pyrite-type magnesium dioxide (110), outermost layer O, subsurface Mg2O2 | r2SCAN | surface energy: 2.00 J/m2
ordered CuIn0.5Ga0.5S2 (space group I-4, No. 82), fluorine at the sulfur position (FS), at the allowed chemical potentials that minimize its formation energy | r2SCAN with HSE06 band edges (remark: further charges may be stable) | formation energy in the +1 charge state with the Fermi level at the valence band maximum: 0.30 eV | formation energy in the -1 charge state with the Fermi level at the valence band maximum: 2.81 eV | formation energy in the -2 charge state with the Fermi level at the valence band maximum: 5.18 eV
Rb2SnAs2 (space group Ibam), (010) surface, ending in Rb over As, from the bulk band edges | HSE06 | CBM depth below vacuum: 1.60 eV
BeTe (space group F-43m), (100) surface, ending in half a plane of Be over Te, from the bulk band edges | HSE06 | valence band maximum below the vacuum level: 5.43 eV
Ba2SmOsO6 (space group Fm-3m), (100) surface, ending in O over 2 Ba, from the bulk band edges | HSE06 (remark: 4f levels left out) | CBM depth below vacuum: 1.69 eV
ordered AlSb0.125As0.875 (space group F-43m, No. 216), antisite arsenic on the aluminum sublattice (AsAl), Wyckoff position 16e at (0.13, 0.13, 0.13) | r2SCAN with HSE06 band edges | number of unpaired spins in charge state +2: 0.00 | number of unpaired spins in charge state +1: 1 | number of unpaired spins in charge state 0: 0.00
C8H7Co2O6P (space group Cc) | r2SCAN+rVV10 | volume: 9.6 Å³ per atom [expt.: volume = 9.93 Å³/atom (293 K, diffraction)]
alpha-aluminum(III) oxide (space group R-3c, No. 167), hafnium–zinc complex (HfAl–ZnAl) | HSE06 | pairing energy (energy released on pairing) for Hf_Al^{+} + Zn_Al^{+} → (Hf_Al–Zn_Al)^{2+}: -0.21 eV | pairing energy (energy released on pairing) for Hf_Al^{+} + Zn_Al^{0} → (Hf_Al–Zn_Al)^{+}: 0.14 eV | pairing energy (energy released on pairing) for Hf_Al^{+} + Zn_Al^{-} → (Hf_Al–Zn_Al)^{0}: 0.77 eV | pairing energy (energy released on pairing) for Hf_Al^{0} + Zn_Al^{-} → (Hf_Al–Zn_Al)^{-}: 0.21 eV